## LiCuIn2S4 (space group I-4)
DFT (r2SCAN) results
heat of formation: -0.9 eV atom⁻¹

## cubic PbCaFeTaO6 (space group F-43m), at 3 GPa
DFT-PBE results
mean atomic volume: 12 Å^3/atom

## cubic rubidium cadmium fluoride (space group Pm-3m)
CHGNet 0.3.0+D3(BJ) (machine-learned potential) results
mean atomic volume: 18 Å^3/atom

## monoclinic ordered In0.5Ga0.25Al0.25N (space group Cm), +0.75% uniaxial strain along [100]
BLYP results
direction-averaged hole mass mh (harmonic mean): 0.321 m₀

## SrRuO3 (space group Cmcm)
DFT (r2SCAN) results
heat of formation: -2.0 eV atom⁻¹

## Pd3AgCuIn (space group P3m1)
DFT-PBE results
mean atomic volume: 16 Å^3/atom

## orthorhombic AlB5N3P3 (space group Amm2)
r2SCAN+D3(BJ) results
cell length a: 6.292 angstrom
lattice constant b: 2.553 angstrom
cell parameter along the c axis: 21.80 angstrom
crystallographic density Dx: 2.048 g/cm3
nearest-neighbor distance averaged over all atoms: 1.615 angstrom

## monoclinic IrCoGeSi (space group P21), +0.75% uniaxial strain along [100]
PET-OMat-S (machine-learned potential) results
strain energy: 0.259 meV/atom
uniaxial tensile stress (negative in compression): 0.870 GPa

## GaAl3S4 (space group I-42m), at 5 GPa
rev-vdW-DF2 results
mean atomic volume: 19 Å^3/atom

## Zr2HfTiO8 (space group Immm)
DFT-PBEsol results
remark: doubtful
average electron effective mass: 1.19 m₀

## rhombohedral Ta2Mo2O11 (space group R-3m)
HSE06@PBE results
calculated energy gap: 4.4 eV

## Ca2SO (space group P4/mmm)
r2SCAN+rVV10 results
average electron effective mass: 0.41 m₀

## In5AlN4As2 (space group Cm)
DFT (LDA) results
remark: doubtful: it includes the strain energy of another functional's geometry
heat of formation: -0.2 eV atom⁻¹

## AlB5N6 (space group Amm2), at 1 GPa
GFN1-xTB (tight binding) results
remark: doubtful
direction-averaged hole mass mh (harmonic mean): 1.801 m₀

## V2CN (space group R-3m)
GFN1-xTB (tight binding) results
mean atomic volume: 9 Å^3/atom

## hexagonal gadolinium oxide (space group P-3m1), -4.5% uniaxial strain along [1-100]
DFT-PBEsol results
remark: without LO-TO splitting
top zone-centre optical mode: 490 1/cm
lab value: unstrained Gd2O3 (Ia-3): highest zone-centre phonon = 569 cm⁻¹ (powder, Raman)